Computed values

When rhombohedral Al2 C2 Nb1 (space group R-3m) is calculated with DFT-HSE06, the cell volume per atom is 11.8 Å³/atom.
We ran HSEsol on orthorhombic Ga1 Mg1 Ru1 (space group Cmcm) (remark: without LO-TO splitting) and found that its maximum zone-center phonon frequency (no LO-TO splitting) is 357 cm-1.
When Sc2PtPd (space group P4/mmm) is calculated with DFT-PBEsol (remark: without LO-TO splitting), the maximum zone-center phonon frequency (no LO-TO splitting) is 303 cm-1.
When Sc4TiVNi6 (space group C2/m) (at 5 GPa) is calculated with DFT-r2SCAN, the cell volume per atom is 14.2 Å³/atom.
We ran DFT-HSE06 on trigonal C1 N1 Nb2 Ta2 (space group P3m1) and found that its cell volume per atom is 13.6 Å³/atom.
We ran LDA+U on cubic O8 Sn1 Zn6 (space group Fm-3m) and found that its CBM effective mass is 0.21 m_0.
We ran DFT (LDA) on orthorhombic Au1 K1 Na2 O2 (space group Pnnm) and found that its ΔE_f is -1.28 eV per atom.
We ran DFT-PBEsol on orthorhombic Ge1 Si1 (space group Amm2) (+1.5% [100]/[001] shear strain) and found that its minimum optical phonon frequency ω_min at the Γ point (imaginary modes negative) is 64.58 cm-1.
We ran DFT-r2SCAN on tetragonal C1 Ge2 (space group I-4m2) and found that its cell volume per atom is 15.1 Å³/atom.
We ran DFT-HSE06 on tetragonal Ag1 Au1 Cu1 Pd1 (space group P4mm) and found that its K_0 is 130 GPa.
We ran LMBJ on defect chalcopyrite cobalt thiogallate and found that its magnetic moment is 0.43 μB/atom.
When wurtzite beryllium oxide (-0.75% equibiaxial strain in (11-20)) is calculated with PET-MAD-S 1.6+D3(BJ) (machine-learned potential), the E_strain is 1.305 meV atom⁻¹ and the mean biaxial stress (tension positive) is -4.042 GPa.
When orthorhombic KTaO3 (KTO) (space group Cmmm) is calculated with DFT-PBEsol, the one-third of the trace of the high-frequency dielectric tensor is 4.824 and the direction-averaged n(0) is 2.196. In experiments on KTaO3 (Pm-3m), the electronic permittivity is 4.3 (single crystal, infrared reflectivity) and the refractive index is 2.216 (single crystal).
When InGaSb2 (space group P-4m2) (+3.6% shear strain between [110] and [001]) is calculated with DFT-PBEsol, the minimum optical phonon frequency ω_min at the Γ point (imaginary modes negative) is 34.13 cm-1.
We ran sX-LDA on orthorhombic Hf1 Mo1 N4 Zr2 (space group Pmmm) and found that its computed electronic band gap is 0.00 eV.
We ran DFT-HSE06 on orthorhombic ZrGeO4 (zirconium germanate) (space group Cmmm) (+1.6% equibiaxial strain in (010)) and found that its cell volume per atom is 11.4 Å³/atom. Measurements on unstrained ZrGeO4 (I41/a) find a volume of 10.41 Å³/atom (diffraction).
When rhombohedral Ca3SiO5 (space group R3m) (-2.4% biaxial strain in the (10-10) plane) is calculated with PET-OMAD-S+D3(BJ) (machine-learned potential), the E_strain is 9.211 meV atom⁻¹ and the mean biaxial stress (tension positive) is -4.858 GPa.
We ran r2SCAN+D3(BJ)-ATM on cubic Ca6 Se8 Zr1 (space group Fm-3m) (under an applied pressure of 1 GPa) and found that its computed lowest direct band-gap energy E_dir is 1.963 eV.
We ran DFT-r2SCAN on CdSe (space group R3m) and found that its cell volume per atom is 28.9 Å³/atom. Experimentally, CdSe (P63mc) has a volume of 28.05 Å³/atom (diffraction).
When tetragonal As1 Ga1 Ti1 (space group P4/nmm) is calculated with DFT (LDA), the ΔE_f is -0.58 eV per atom.
We ran DFT-PBEsol on Zr3ScAu4 (space group I4mm) and found that its K_0 is 132 GPa.
When tetragonal Ag3 Ba1 La2 (space group P4/mmm) is calculated with r2SCAN+SOC, the cell volume per atom is 29.6 Å³/atom.
When cubic Al1 Ir1 Mg1 Zr1 (space group F-43m) is calculated with EV93, the CBM effective mass is 1.28 m_0.
When HfW2MoSi4 (space group Pm) is calculated with DFT-HSE06, the electronic DOS in a window of about ±0.2 eV centered on the Fermi energy is 0.305 states/eV per atom.